First-principles data

TiTa8AlC6 (space group P-6m2)
functional: DFT-PBE
remark: without LO-TO splitting
highest phonon wavenumber at q = 0 (without LO–TO splitting): 679 cm^-1

ZrWS<sub>4</sub> (space group P-6m2, no. 187), under biaxial strain of +1.5% in the (0001) plane
functional: PBE+D3(BJ)
out-of-plane strain ε<sub>⊥</sub> for the (0001) orientation: -0.465 %

CrAg<sub>2</sub>NaF<sub>6</sub> (space group P2<sub>1</sub>/c, no. 14)
functional: DFT-r2SCAN
max. atomic spin moment m<sub>s</sub>: 2.870 Bohr magnetons

BAl5P6 (space group Cm)
functional: GFN1-xTB (tight binding)
remark: without LO-TO splitting
highest phonon wavenumber at q = 0 (without LO–TO splitting): 519 cm^-1

scandium niobate (space group Cmmm, no. 65)
functional: SCAN
reciprocal of the direction-averaged inverse hole effective mass: 2.023 m₀

pyrite-type palladium diselenide, under biaxial strain of +1.5% in the (010) plane
functional: vdW-DF-cx
calculated E<sub>g</sub>: 0.0 eV
measured: unstrained PdSe2 (layered pentagonal, Pbca): band gap 0.5 eV (optical transmission and reflection)

ordered InAs<sub>0.75</sub>Sb<sub>0.25</sub> (space group Amm2, no. 38)
functional: vdW-DF-C09
volume: 30 Å³ per atom

Al<sub>8</sub>Cu<sub>3</sub>Pt (space group C222, no. 21), under biaxial strain of -3% in the (100) plane
functional: PET-OMAD-S (machine-learned potential)
volume: 14 Å³ per atom

FeMn (space group P4/mmm, no. 123), in the MnGa lattice
functional: DFT-PBE
total magnetic moment per atom: 3.0 μB per atom

FeMgO<sub>2</sub> (space group R-3m, no. 166), +1% strain applied along the [1-100] axis
functional: DFT-PBE
a-axis length: 3.009 angstrom
c: 15.14 angstrom
mass density: 4.736 g/cm^3
average nearest-neighbor distance ⟨d<sub>NN</sub>⟩: 2.118 angstrom
minimum first-shell coordination distance d<sub>min</sub> of Mg: 2.098 angstrom
maximum first-shell Mg–neighbour separation r<sub>max</sub>: 2.112 angstrom

ordered Sc<sub>0.5</sub>Al<sub>0.5</sub>N (space group P3m1, no. 156)
functional: DFT-PBE
G<sub>VRH</sub>: 66.16 GPa
VRH-averaged elastic modulus E: 174.3 GPa
stiffness matrix element C11: 263.4 GPa
stiffness matrix element C12: 109.7 GPa
stiffness matrix element C13: 119.0 GPa

WSeTe (space group P-6m2, no. 187), under biaxial strain of +3% in the (0001) plane
functional: DFT (LDA)
remark: doubtful: the gap is so narrow that the bands may be inverted
reciprocal of the direction-averaged inverse hole effective mass: 0.768 m₀

Zn<sub>3</sub>HgMg<sub>2</sub>Te<sub>6</sub> (space group P3m1, no. 156)
functional: PET-MAD-S 1.6 (machine-learned potential)
remark: without LO-TO splitting
highest phonon wavenumber at q = 0 (without LO–TO splitting): 291 cm^-1

ordered Zr<sub>0.5</sub>Ti<sub>0.5</sub>Si<sub>2</sub> (space group F222, no. 22), -1.2% strain applied along the [100] axis
functional: DFT-PBE
volume: 15 Å³ per atom

Y2NiSi4O12 (space group C2/m)
functional: PBE+U
enthalpy of formation: -3.3 eV per atom

AlNaGe (space group F-43m, no. 216)
functional: HSE06+D3(BJ)
calculated lowest direct band-gap energy E<sub>dir</sub>: 0.837 eV

titanium orthosilicate (space group P2/c, no. 13), P = 16 GPa
functional: DFT-PBEsol
a-axis length: 5.082 angstrom
length of lattice vector b: 5.102 angstrom
c: 4.941 angstrom
mass density: 4.198 g/cm^3
average nearest-neighbor distance ⟨d<sub>NN</sub>⟩: 1.774 angstrom
minimum first-shell coordination distance d<sub>min</sub> of O: 1.746 angstrom

MoCaSr<sub>2</sub>O<sub>6</sub> (space group I4/m, no. 87)
functional: PET-OMAD-S (machine-learned potential)
volume: 14 Å³ per atom
measured: MoCaSr2O6 (P21/c): volume 13.79 Å³/atom (diffraction)

tellurium (space group C2/m, no. 12)
functional: SCAN
remark: doubtful: it includes the strain energy of another functional's geometry
energy relative to the P3121 phase: 27.18 meV per atom

Co<sub>6</sub>TiSi<sub>6</sub> (space group P6/mmm, no. 191)
functional: DFT-PBEsol
mass density: 6.391 g/cm^3
average nearest-neighbor distance ⟨d<sub>NN</sub>⟩: 2.340 angstrom
a-axis length: 4.805 angstrom
c: 7.407 angstrom
d<sub>avg</sub> (Si site to first-shell neighbours): 2.381 angstrom

NaRb<sub>2</sub>SbI<sub>6</sub> (space group P4/mmm, no. 123)
functional: WC
volume: 44 Å³ per atom

BiSb3Se3Te3, sheet
functional: DFT-PBEsol
CBM effective mass: 0.10 m₀

KAuC2N2 (space group R-3)
functional: PBE0@PBE
calculated E<sub>g</sub>: 4.6 eV

potarite (HgPd), under biaxial strain of +4.5% in the (001) plane
functional: PET-OMat-S (machine-learned potential)
remark: without LO-TO splitting
highest phonon wavenumber at q = 0 (without LO–TO splitting): 137 cm^-1

HfY<sub>2</sub>SiO<sub>7</sub> (space group Cm, no. 8)
functional: PBE0@PBE
calculated lowest direct band-gap energy E<sub>dir</sub>: 7.352 eV

TiVSi2 (space group Pmmm)
functional: DFT-PBEsol
volume: 13 Å³ per atom

CaNa<sub>2</sub>OF<sub>2</sub> (space group P4/mmm, no. 123), under biaxial strain of -1% in the (001) plane
functional: DFT-PBEsol
strain energy: 1.464 meV per atom
average of the two in-plane principal stresses (tension taken as positive): -1.130 GPa

ZnCdPb2O4 (space group I4mm)
functional: r2SCAN+rVV10
reciprocal of the direction-averaged inverse hole effective mass: 0.967 m₀

Al<sub>7</sub>P<sub>3</sub>Sb<sub>4</sub> (space group Imm2, no. 44)
functional: PET-OMat-S (machine-learned potential)
compression modulus: 60 GPa

ordered ZnSn<sub>0.5</sub>Ge<sub>0.5</sub>N<sub>2</sub> (space group Pc, no. 7), +2% strain applied along the [100] axis
functional: PET-OMat-S (machine-learned potential)
strain energy: 4.014 meV per atom
stress along the uniaxial loading direction (positive for tension): 4.989 GPa

ordered PbS<sub>0.25</sub>Se<sub>0.5</sub>Te<sub>0.25</sub> (space group Pmm2, no. 25), under biaxial strain of -1.5% in the (001) plane
functional: rev-vdW-DF2
calculated lowest direct band-gap energy E<sub>dir</sub>: 0.341 eV

SnHf<sub>3</sub>O<sub>8</sub> (space group Pm-3m, no. 221)
functional: DFT-PBEsol
volume: 11 Å³ per atom